DFT results

Crystal & Symmetry & Functional & Volume [Å³/atom] & measured \\
\hline
tetragonal NaLaVO$_{4}$ & P4/nmm, #129 & r2SCANh & 13 & - \\
tetragonal TiReGe & P4/nmm, #129 & r²SCAN & 16 & - \\
tetragonal Cu$_{2}$CrSe$_{4}$ & P$\bar{4}$2m, #111 & r2SCAN+rVV10 & 22 & - \\
hexagonal FeIr$_{2}$Sb$_{2}$ & P$\bar{6}$m2, #187 & PBE & 18 & - \\
tetragonal W$_{4}$GeSi & I422, #97 & r²SCAN & 15 & - \\
hexagonal Cr$_{2}$SiB$_{2}$ & P6$_{3}$/mmc, #194 & r²SCAN & 10 & - \\
orthorhombic LaCrOS$_{2}$ & Pnma, #62 & r²SCAN & 18 & volume 17.41 Å³/atom (diffraction) \\
tetragonal LaFeSi & P4/nmm, #129 & r2SCAN+rVV10 & 20 & - \\
monoclinic HfWO$_{5}$ & C2/c, #15 & PBE & 18 & - \\
rhombohedral Cs$_{3}$Cr$_{4}$O$_{12}$ & R3, #146 & r²SCAN & 20 & - \\
cubic PbBr$_{2}$ & Fm$\bar{3}$m, #225 & r2SCAN+rVV10 & 33 & PbBr2 (Pnma): volume 30.34 Å³/atom (diffraction) \\
Tl4SnSe2S2 & P-1 & r²SCAN & 31 & - \\